Q: What does DFT (r2SCAN) give for lithium aluminum tetrafluoride [Cccm, no. 66]?
A: The ε_inf is 1.78.

Q: What does r²SCAN+rVV10 give for PrB2C2 [P4/mbm, no. 127]?
A: The density is 5.51 g/cm3, the E_compound − E_competing phases is -105 meV atom⁻¹ and the total density of states (TDOS) at EF is 0.19 per eV per atom.

Task: estimate the r²SCAN+rVV10 result for ZnK2 [Pnma, no. 62].
Answer: mean atomic volume 51.6 Å^3/atom

Experimentally, Rb2HfF6 (P-3m1) has a volume of 17.43 Å³/atom (diffraction).
Q: What does DFT (r2SCAN) give for rubidium hexafluorohafnate(IV) [Fm-3m, no. 225]?
A: The mean atomic volume is 18.9 Å^3/atom.

Task: estimate the r²SCAN+rVV10 result for SnAgP2Se6 [C2, no. 5].
Answer: formation energy -0.21 eV per atom

Q: What does DFT (r2SCAN) give for UAl2O6 [P4_2/mnm, no. 136]?
A: The formation energy is -3.22 eV per atom.

Task: estimate the DFT (r2SCAN) result for cubic double perovskite MoCrSr2O6.
Answer: width of the transparency window above the lowest plasmon 1.15 eV, hyperbolic bandwidth 0.00 eV, chroma in the L*a*b* color space 24, L* value 59, redness (a*) -23 and CIE 1976 colour parameter b* 6

When V2O5 (Pmmn) is measured, the volume is 12.65 Å³/atom (diffraction).
Task: estimate the r²SCAN+rVV10 result for divanadium pentoxide [Pbcm, no. 57].
Answer: mean atomic volume 10.1 Å^3/atom

Task: estimate the PBEsol with the coupling to phonons result for ZrOsP [P-62m].
Answer: Sommerfeld coefficient 17.39 mJ/(mol K²)

Q: What does DFT (r2SCAN) give for ordered Rb0.5Na0.5Br [R-3m, no. 166]?
A: The formation energy is -1.87 eV per atom.

Task: estimate the DFT (r2SCAN) result for MgLi2SiTe4 [I-4, no. 82].
Answer: formation energy -0.76 eV per atom

Task: estimate the DFT (r2SCAN) result for strontium orthoborate [R-3c, no. 167].
Answer: formation energy -3.10 eV per atom

Task: estimate the r²SCAN+rVV10 result for gallium orthoniobate [C2/m, no. 12].
Answer: calculated VBM–CBM gap 4.05 eV

Task: estimate the PBEsol, Reuss's bound at 300 K result for Bi2PbNa [P4/mmm, no. 123].
Answer: Reuss-averaged bulk modulus at 300 K (PBEsol) 38 GPa

Q: What does DFT (r2SCAN) give for TaRbB2O6 [Pmn2_1, no. 31]?
A: The low-frequency dielectric constant is 11.7.

Task: estimate the DFT (r2SCAN) result for PdBaH3 [Cmcm, no. 63].
Answer: formation energy -0.33 eV per atom

Q: What does r²SCAN+rVV10 give for ordered Mg0.5Zn0.5SiO3 [R-3, no. 148]?
A: The frequency of the softest optical mode at the Brillouin-zone center is 60 cm⁻¹ and the highest Γ-point phonon frequency including LO–TO splitting is 1134 cm⁻¹.

Q: What does r²SCAN, from the optical spectrum give for YBrF [P4/nmm, no. 129]?
A: The Drude plasma energy ħω_p is 3.12 eV.

Task: estimate the r²SCAN+rVV10 result for BiOBrCl2 [C2/m, no. 12].
Answer: principal EFG component Vzz at Br 116.32 10²¹ V/m², bromine quadrupole asymmetry parameter 0.06, nuclear quadrupole resonance frequency of ⁷⁹Br 434.4 MHz and ⁷⁹Br quadrupolar coupling constant CQ 868.2 MHz

Q: What does DFT (r2SCAN) give for α-sodium hexafluoroarsenate(V)?
A: The ε_inf is 1.85, the lowest optic-mode frequency ω_opt,min is 83 cm⁻¹, the highest Γ-point phonon frequency including LO–TO splitting is 745 cm⁻¹ and the ν(Na) with the other atoms fixed is 199 cm⁻¹.

Task: estimate the DFT (PBEsol) result for SnGa6Ta2C [R-3m, no. 166].
Answer: formation energy -0.17 eV per atom

Task: estimate the BEEF-vdW against the same mixture result for Li4(O2)F3 [R-3m] (compare: mixture).
Answer: formation energy from competing phases (BEEF-vdW) 21 meV atom⁻¹

Task: estimate the hybrid DFT (HSE06) result for ordered NaZnAs0.5P0.5 [P-6m2, no. 187].
Answer: calculated smallest valence-to-conduction band separation at the same k-point 1.40 eV and density 3.69 g/cm3

As measured, MoO3 (orthorhombic, Pnma) has a density of 4.71 g/cm³.
Task: estimate the r²SCAN+D4 result for molybdic anhydride-II.
Answer: density 4.76 g/cm3 and E_compound − E_competing phases 26 meV atom⁻¹

Q: What does G0W0 with spin-orbit coupling give for Ba2InO3Br [P4/nmm]?
A: The calculated VBM–CBM gap is 3.78 eV.

When SbO2 (cervantite, Pna21) is measured, the density is 6.59 g/cm³. When SbO2 (phase not stated) is measured, the cohesive energy is 4.1853 eV per atom (0 K).
Task: estimate the r²SCAN+rVV10 result for antimony dioxide [Pnna, no. 52].
Answer: density 6.54 g/cm3, E_compound − E_competing phases 10 meV atom⁻¹ and E_coh 4.39 eV per atom

Task: estimate the DFT (PBEsol) result for Zr3Cu3Sb4 [I-43d] (compare: mixture).
Answer: V0 (PBEsol) 19.26 Å^3/atom, E_form at the PBEsol level -0.322 eV per atom and maximum local magnetic moment (PBEsol) 0.00 μ_B

Task: estimate the r²SCAN+U result for barium nickel tungstate [Fm-3m, no. 225].
Answer: magnetic moment 0.00 μB/atom

Task: estimate the DFT (r2SCAN) result for ordered Rb0.75Na0.25Ge [P-4m2, no. 115].
Answer: density 3.17 g/cm3, E_compound − E_competing phases 123 meV atom⁻¹ and E_coh 2.51 eV per atom

Q: What does DFT (r2SCAN) give for AlTc3 [P6_3/mmc, no. 194]?
A: The calculated VBM–CBM gap is 0.00 eV.

Task: estimate the DFT (r2SCAN) result for In3MgLi2 [Pmma, no. 51].
Answer: density 5.12 g/cm3, E_compound − E_competing phases 46 meV atom⁻¹, E_coh 2.27 eV per atom and total density of states (TDOS) at EF 0.29 per eV per atom

Task: estimate the r²SCAN+rVV10 result for Tl5Te3 [I4/mcm, no. 140].
Answer: largest plasma energy ħω_p along any direction 3.05 eV and difference between the maximum and minimum plasma frequencies 1.16 eV